Simulation summary

SrY₄Se₅ (R3̄m), +1.5% [0001]/[11̄00] shear strain by GGA-PBEsol -> density of states within about 0.2 eV of the Fermi level 0.387 states/eV per atom, energy relative to the unstrained cell 1.094 meV/atom, shear stress 0.966 GPa
LaCo₂SiN (Cmcm) by r²SCAN -> density of states within about 0.2 eV of the Fermi level 0.994 states/eV per atom
Ba2IrPtO6 (P-3m1) by r²SCAN -> density of states within about 0.2 eV of the Fermi level 0.909 states/eV per atom
Mn₂Zn₃Al₃ (Pmmm) by PBEsol+SOC -> density of states within about 0.2 eV of the Fermi level 0.363 states/eV per atom, largest spin moment on one atom 2.549 μB, largest orbital moment on one atom, in size 0.018 μB
Ir₅Ni (Cmmm), in the unit cell of Ir₅Pt by r²SCAN -> density of states within about 0.2 eV of the Fermi level 1.332 states/eV per atom
Cs₃O₄F (I4/mmm) by r²SCAN -> density of states within about 0.2 eV of the Fermi level 1.595 states/eV per atom
NbSiSe (P4/nmm), +0.8% biaxial strain in the (001) plane by DFT-LDA -> density of states within about 0.2 eV of the Fermi level 0.452 states/eV per atom
Sc5Bi4Se (I4/m) by DFT-LDA -> density of states within about 0.2 eV of the Fermi level 0.352 states/eV per atom
Pb₆SiGeO₂ (P4/mmm) by BEEF-vdW (remark: doubtful) -> density of states within about 0.2 eV of the Fermi level 0.220 states/eV per atom
Ir3Cu5 (P4mm) by r²SCAN -> density of states within about 0.2 eV of the Fermi level 0.952 states/eV per atom
UAu₂ (P6/mmm) by HSE (remark: not the ground state; doubtful: it relaxed to a cell whose proportions differ from the given one's by over 8%) -> density of states within about 0.2 eV of the Fermi level 0.445 states/eV per atom, spin polarisation near the Fermi level -5.99 %, largest spin moment on one atom 2.208 μB [lab value: ordered moment 1 μB (for U, 2 K, magnetometry and neutron diffraction)]
CoAu₂AgIn (P3m1) by GGA-PBEsol -> density of states within about 0.2 eV of the Fermi level 0.873 states/eV per atom, spin polarisation near the Fermi level -51.34 %, largest spin moment on one atom 1.270 μB
Cd3SnSe3Te (Amm2) by N12 -> density of states within about 0.2 eV of the Fermi level 0.163 states/eV per atom
NiCu₃Ru₅ (Imm2), +0.5% biaxial strain parallel to (001) by r²SCAN -> density of states within about 0.2 eV of the Fermi level 0.941 states/eV per atom, energy relative to the unstrained cell 0.770 meV/atom, mean in-plane stress, positive in tension 2.088 GPa
V₂Ta₅ (I4/mmm) by MGGAC -> density of states within about 0.2 eV of the Fermi level 1.334 states/eV per atom
Ni₂B (I4/mcm), +6.75% [001]/[100] shear strain by DFT-LDA -> density of states within about 0.2 eV of the Fermi level 0.606 states/eV per atom
Ru₄CoNi₃ (Imm2), P = 20 GPa by BEEF-vdW -> density of states within about 0.2 eV of the Fermi level 1.066 states/eV per atom, spin polarisation near the Fermi level -6.41 %, largest spin moment on one atom 0.885 μB
NbMo₂Pt₂Al₄ (C222), P = 4 GPa by optPBE-vdW -> density of states within about 0.2 eV of the Fermi level 0.780 states/eV per atom
IrAg2CuAl4 (P3m1), +0.5% biaxial strain in the (0001) plane by BEEF-vdW -> density of states within about 0.2 eV of the Fermi level 0.241 states/eV per atom, energy relative to the unstrained cell 0.562 meV/atom, mean in-plane stress, positive in tension 1.145 GPa
BaSrMg2Si2 (P4mm), -3.6% uniaxial strain along [100] by GGA-PBEsol -> density of states within about 0.2 eV of the Fermi level 0.108 states/eV per atom, energy relative to the unstrained cell 8.563 meV/atom, uniaxial stress, positive in tension -2.903 GPa
Nb₃V (Cmcm) by MS1 -> density of states within about 0.2 eV of the Fermi level 1.448 states/eV per atom
WF₄ (I4/mmm) by r²SCAN -> density of states within about 0.2 eV of the Fermi level 0.858 states/eV per atom
Pt₃Al₄ (R3̄m), in the unit cell of Rh₃Al₄ by vdW-DF-C09 -> density of states within about 0.2 eV of the Fermi level 0.340 states/eV per atom
Ru₄PtGa₅ (P4/mmm) by HSE -> density of states within about 0.2 eV of the Fermi level 0.397 states/eV per atom, shear modulus (Hill average) 95.35 GPa, Young's modulus (Hill average) 250.2 GPa, elastic constant C11 334.4 GPa, elastic constant C12 181.1 GPa, elastic constant C13 147.9 GPa
TiWNiAl5 (P2), +3% uniaxial strain along [010], other dimensions held by BEEF-vdW -> density of states within about 0.2 eV of the Fermi level 0.652 states/eV per atom, energy relative to the unstrained cell 11.45 meV/atom, uniaxial stress, positive in tension 7.930 GPa
DyRu₂Pb₂ (I4/mmm) by GGA-PBEsol -> density of states within about 0.2 eV of the Fermi level 1.988 states/eV per atom, spin polarisation near the Fermi level -64.63 %, largest spin moment on one atom 4.506 μB
Sc₄Pd₃In (R3̄m) by HSE -> density of states within about 0.2 eV of the Fermi level 0.470 states/eV per atom, shear modulus (Hill average) 39.89 GPa, Young's modulus (Hill average) 106.1 GPa, elastic constant C11 157.9 GPa, elastic constant C12 85.71 GPa, elastic constant C13 70.36 GPa
La₆Al₂NO (Fm3̄m) by PBEsol+D3(BJ) (remark: doubtful) -> density of states within about 0.2 eV of the Fermi level 0.462 states/eV per atom
YCo₂NiGa₄ (R3̄m) by DFT-LDA -> density of states within about 0.2 eV of the Fermi level 0.577 states/eV per atom
A15 V₃Si, uniaxial strain ∥ [111]: +1.5% by r²SCAN -> density of states within about 0.2 eV of the Fermi level 1.405 states/eV per atom, energy relative to the unstrained cell 1.309 meV/atom, uniaxial stress, positive in tension 2.601 GPa
ordered CoGa₀.₈Al₀.₂ (P4/mmm), uniaxial strain ∥ [110]: +1.5% by MS-B86bl (remark: doubtful: the average over energy may be far from the value at the Fermi level itself, and can even change the other way) -> density of states within about 0.2 eV of the Fermi level 0.579 states/eV per atom
BaSc2FeO6 (R-3) by DFT-LDA -> density of states within about 0.2 eV of the Fermi level 0.568 states/eV per atom, spin polarisation near the Fermi level -100 %, largest spin moment on one atom 1.718 μB